Calculated properties

- UO2(OH)2·H2O in Ima2: r2SCAN+rVV10 density 5.22 g/cm³, energy above competing phases 27 meV/atom, cohesive energy 4.87 eV/atom [measured: UO3(H2O)2 (schoepite): density = 4.83 g/cm³]
- L12 Zn3Nb: r2SCAN magnetic moment 0.00 μB/atom
- TaCs3Te5 in No. 36: r2SCAN theoretical band gap 0.00 eV
- Sc2Ir2In in P4/mbm: r2SCAN magnetic moment 0.00 μB/atom
- CsNaAg2Te2 in P-3m1: r2SCAN+rVV10 formation energy -0.70 eV/atom
- Na4W5O16 in I4/mmm: r2SCAN formation energy -2.29 eV/atom
- RuCoCa2O5 in No. 9: r2SCAN+U largest atomic moment 2.42 μB, magnetisation 0.10 T, size of the spin polarisation at Fermi level 100 %
- HfMn2Au in Fm-3m: r2SCAN largest atomic moment 3.59 μB, magnetisation 1.11 T, size of the spin polarisation at Fermi level 42 %, lead of parallel spins over the best other order 33 meV per magnetic atom
- CaLa2Cu2O6 in I4/mmm, gap: HSE06, wavelength: 589, thickness: 500: an independent-particle absorption spectrum (r2SCAN, shifted to HSE06's gap) theoretical height of the onset of absorption above the band gap 0.53 eV, refractive index at 589 nm 2.44, birefringence at 589 nm 0.489
- ScCsI3 in No. 194: r2SCAN+rVV10 volume 39.9 Å³/atom
- Ru3Ta in No. 225: r2SCAN volume 15.2 Å³/atom
- nitronium nitrate (N2O5) in No. 194: r2SCAN+rVV10 shear modulus 11 GPa, Young's modulus 30 GPa
- TaMg2N3 in No. 12: HSE06 theoretical band gap 2.15 eV
- Hg3Te2Cl2 in No. 199: HSE06+D3 theoretical least direct gap 2.86 eV, density 7.79 g/cm³, energy above competing phases -56 meV/atom [measured: smallest direct gap = 2.82 eV (295 K, absorption edge), density = 7.12 g/cm³ (powder)]
- Li4NdPt4 in I4/m: r2SCAN density 11.28 g/cm³, states at Fermi level 0.234 per eV per atom
- monoclinic V2O3: r2SCAN+U theoretical least direct gap 0.87 eV [measured: band gap = 0.6 eV (at an unstated temperature)]